KAcPo2 (I41/amd)
functional: r²SCAN+rVV10
net magnetic moment: 0.0 μB per atom

ScZr2S4 (P4/mmm)
functional: r2SCAN
formation energy: -1.9 eV per atom

Pb5Bi2O4F8 (I4/mmm)
functional: r2SCAN
electronic permittivity by r2SCAN: 4.30

Y3Os2Ge3 (Cmcm)
functional: PBE
lowest plasma frequency of any direction: 1.73 eV
highest plasma frequency of any direction: 2.56 eV
root-mean-square Fermi velocity: 2.88 10⁵ m/s
resistivity times mean free path: 35.5 10⁻¹⁶ Ω m²
resistivity times mean free path, along the best axis: 24.3 10⁻¹⁶ Ω m²
resistivity times mean free path, along the worst axis: 47.1 10⁻¹⁶ Ω m²

HfPtSe4 (No. 164), temperature: 300
functional: Boltzmann equation in PET-MAD, on a structure that the potential relaxed and DFT didn't
mean lattice thermal conductivity at 300 K by the Boltzmann equation in a learned potential: 15.67 W/(m K)
lattice thermal conductivity in its best direction at 300 K by the Boltzmann equation in a learned potential: 23.14 W/(m K)
lattice thermal conductivity in its worst direction at 300 K by the Boltzmann equation in a learned potential: 0.74 W/(m K)
ratio of the best direction's lattice thermal conductivity to the worst's at 300 K by the Boltzmann equation in a learned potential: 31.33
mean lattice thermal conductivity with one isotope of each element at 300 K by the Boltzmann equation in a learned potential: 16.10 W/(m K)
mean width of the phonons, as a share of their frequency, at 300 K by the Boltzmann equation in a learned potential: 1.3 %

ZrCuLiS3 (No. 36)
functional: r²SCAN+rVV10
static dielectric constant: 44

BeK2F4 (No. 62)
functional: r²SCAN+rVV10
remark: without LO-TO splitting
highest zone-center phonon frequency: 882 cm⁻¹

Ca4SbBr5 (No. 71)
functional: r²SCAN+rVV10
volume: 31 Å³ per atom

SnGa2O4 (No. 40)
functional: r2SCAN
computed band gap: 3.5 eV

Te6O11Cl2 (No. 4)
functional: r2SCAN
density: 5.00 g/cm³
energy above competing phases: 34 meV/atom
cohesive energy: 3.50 eV/atom
observed: Te6O11Cl2 (phase not stated): density = 5.5 g/cm³ (273 K, pycnometry)

Ru3NbB (No. 221)
functional: LDA
reflectance at 58.4 nm by TDDFT: 33.6 %
reflectance at 30.4 nm by TDDFT: 2.08 %
depth of absorption at 58.4 nm by TDDFT: 5.3 nm
depth of absorption at 30.4 nm by TDDFT: 13.8 nm

SnCdAu (No. 216)
functional: PBEsol
resistivity at 300 K of a square wire 8 nm wide, with spin-orbit coupling: 22.3 μΩ cm

CuLiF4 (No. 140)
functional: r²SCAN+rVV10
density: 3.97 g/cm³
energy above competing phases: 93 meV/atom
cohesive energy: 3.68 eV/atom

Al2Sc3C2O2N (No. 166)
functional: r2SCAN
electronic permittivity: 8.15
lowest optical vibration: 114 cm⁻¹
highest vibration at Γ, with the longitudinal shift: 780 cm⁻¹
largest principal refractive index: 2.99
largest principal Born charge of Sc: 4.75 e

SnY2Se (No. 166)
functional: r2SCAN
width of the hyperbolic range of photon energy: 0.00 eV
chroma C*: 3
lightness L*: 69
redness a*: 0.00
yellowness b*: 3
least plasma energy over polarisations: 2.22 eV

Sr2Ga2I (R-3m)
functional: PBEsol
resistivity at 300 K of a square wire 8 nm wide: 103.4 μΩ cm

CdK6O4 (No. 186)
functional: r²SCAN with independent particles and HSE06's gap, at long wavelengths
long-wave birefringence by independent particles: 0.004
long-wave refractive index by independent particles: 1.76

SnInKTe4 (No. 71)
functional: r²SCAN+rVV10
formation energy: -0.4 eV per atom

Ba2Zn2I (P63/mmc)
functional: r²SCAN+rVV10
density: 5.13 g/cm³
cohesive energy: 2.68 eV/atom

Y3RbS4 (No. 166)
functional: r2SCAN
net magnetic moment: 0.0 μB per atom

YBr4O3Cl (No. 2)
functional: HSE06
computed least direct gap: 2.90 eV

BiNiHf (No. 216)
functional: LDA
formation energy: -0.3 eV per atom

Y3CaSi8 (No. 115)
functional: r2SCAN
density: 3.74 g/cm³
cohesive energy: 4.84 eV/atom
states at Fermi level: 0.346 per eV per atom

RhLiCs2Cl6 (No. 225)
functional: r²SCAN+rVV10
formation energy: -1.8 eV per atom

ThLaB2N2 (No. 38)
functional: PBEsol
logarithmic mean energy of the phonons that couple: 37.6 meV
product of λ and the phonons' mean square energy: 620 meV²

Pb2TeSe (No. 166)
functional: HSE06
computed least direct gap: 0.94 eV
observed: PbSe0.5Te0.5 (alloy, Fm-3m): band gap = 0.3 eV (300 K, optical gap)

RuNb2B2 (No. 127)
functional: time-dependent LDA
main peak of electron energy loss by TDDFT: 24.4 eV

BaMgBiSb (P4/nmm)
functional: HSE06 with spin-orbit coupling
band gap by HSE06 with spin-orbit coupling: 0.06 eV

TlIBr (No. 119)
functional: r²SCAN+rVV10
density: 5.72 g/cm³
energy above competing phases: 146 meV/atom
cohesive energy: 2.25 eV/atom
states at Fermi level: 0.16 per eV per atom

PaLiO3 (No. 161)
functional: PBEsol
volume: 13 Å³ per atom

SnNa3S3 (No. 148)
functional: HSE06
computed least direct gap: 2.71 eV

Cu2Pt4IrRh2 (No. 107)
functional: r²SCAN+rVV10
formation energy: -0.1 eV per atom